First-principles data

## Au2Mn in I4/mmm
r²SCAN results
mean density of states in a window of roughly ±0.4 eV centred on EF: 0.325 states/eV per atom
spin polarization P close to the Fermi level: -8.93 %
highest spin magnetic moment among all atomic sites: 4.168 Bohr magnetons
observed: ordered moment 3 μB (CaC2 type, for Mn)

## GeMoSi in I4mm, (110) slab, 11.5 Å thick layer
PBEsol+SOC results
mean density of states in a window of roughly ±0.2 eV centred on EF: 0.536 states/eV per atom

## Hf3SnGe2Si2O16 in C2
PBEsol results
excess enthalpy over a mechanical mixture of I-4 Sn2GeSiO8 and I-4 Hf2GeSiO8: -2.789 meV/atom

## AlCdInO4 in Imma, substitutional Cu impurity at the Cd site, substituted fraction x = 1/4
vdW-DF2 results
theoretical largest energy gap near the Fermi level: 0.769 eV
theoretical energy gap between occupied and unoccupied states: 0.166 eV

## w-BN in P6_3mc, (10-10) slab, 6.6 Å thick layer
PBE0@PBE results
ionization potential (IP): 6.92 eV

## FeLi2NiO4 in I-4m2, neutral Ni-on-Fe antisite, 32-atom supercell
PBEsol results
average outward displacement of the defect's nearest neighbors: 0.026 angstrom
displacement d_max of the most displaced host atom: 0.045 angstrom

## CrSi2-type HfSn2
PBEsol results
mean density of states in a window of roughly ±0.4 eV centred on EF: 0.410 states/eV per atom

## MnP-type NiSi
PBE results
unit-cell parameter a: 5.190 angstrom
unit-cell parameter b: 3.351 angstrom
cell parameter along the c axis: 5.623 angstrom
ρ_calc: 5.896 g/cm^3
⟨dNN⟩: 2.288 angstrom
separation of the closest pair of atoms: 2.288 angstrom
observed: a = 5.15, b = 3.35, c = 5.6 Å (powder, X-ray diffraction, on the paper's own axes), density 5.86 g/cm³ (B31 (MnP type))

## CuPt-ordered Ga2PAs in R3m, neutral P vacancy, 28-atom cell
PBE results
remark: doubtful
total magnetization of the cell: 0.000 Bohr magnetons
highest spin magnetic moment among all atomic sites: 0.000 Bohr magnetons

## InGaPAs in P3m1, Ge substituting for In, 1 in 9
PET-OMat-S+D3(BJ) (machine-learned potential) results
energy of substitution: 0.59 eV

## columbite O2Ti, (001) slab, 4.9 Å thick layer
HSE06 results
theoretical band gap: 3.99 eV
observed: O2Ti (Pbcn): band gap 3.18 eV (powder, nanostructure, valence-loss EELS and UV-VIS diffuse reflectance)

## Hg6SSe2Te3 in P3m1, neutral missing Se atom (site 1 of 2), 36 atoms per supercell, pure elements as reference
SevenNet-0 (machine-learned potential) results
defect formation energy: 1.07 eV

## Ge4Te3Se, Sb substituting for Te (site 2 of 2) in a sheet, 16.7% Sb
LAK results
remark: doubtful
E_vac − EF: 4.14 eV

## Hf2N2O in C2/c, (001) slab, 7.2 Å thick layer
LAK results
theoretical smallest direct gap: 3.782 eV

## NaS2Y in R-3m, substitutional Cd impurity at the Na site, dopant: Cd, 14.3%
LAK results
theoretical largest energy gap near the Fermi level: 2.910 eV
theoretical energy gap between occupied and unoccupied states: 0.000 eV
observed: NaS2Y (R-3m): band gap 4.01 eV (doped, band edge in photoluminescence excitation)

## Mg2Zn, slab cut parallel to the (001) plane, ≈14 Å thick, Mg → In substitution at the outermost Mg sites
LDA results
remark: doubtful
mean density of states in a window of roughly ±0.2 eV centred on EF: 0.386 states/eV per atom

## Heusler Cu2InLu in Fm-3m, (110) slab, 7.0 Å thick layer
PBE+D3(BJ) results
remark: doubtful: it includes the strain energy of another functional's geometry
E_surf: 1.71 J/m²

## ordered W0.2Mo0.8C in Amm2, (010) slab, 21.7 Å thick layer
PBE results
mean density of states in a window of roughly ±0.2 eV centred on EF: 0.301 states/eV per atom

## InSbTe3, Pb substituting for Sb in a sheet, 25% Pb
PBEsol results
remark: doubtful
mean density of states in a window of roughly ±0.4 eV centred on EF: 0.256 states/eV per atom

## PtRu2 in Immm, (001) slab, 12.4 Å thick layer
PBE results
E_surf: 3.17 J/m²

## AlLiSi in P4/nmm
PBEsol results
mean density of states in a window of roughly ±0.2 eV centred on EF: 0.173 states/eV per atom

## BaF7HPb2Sr in Amm2
SevenNet-0 (machine-learned potential) results
transverse elastic wave velocity in the polycrystal: 1.891 km/s
Debye temperature derived from elastic moduli: 240.2 K

## Fe3Ge in Pm-3m, (111) surface, 8.3 Å film
PBEsol results
⟨dNN⟩: 2.497 angstrom
slab thickness between the outermost nuclei: 6.647 angstrom
separation of the closest pair of atoms: 2.482 angstrom

## In4PAs2Sb in Cmmm
PET-OMat-S (machine-learned potential) results
Hill shear modulus: 19.47 GPa
E_VRH: 52.36 GPa
Poisson's ratio (Hill): 0.345
vL (polycrystal): 3.558 km/s
transverse elastic wave velocity in the polycrystal: 1.732 km/s
Debye temperature derived from elastic moduli: 199.8 K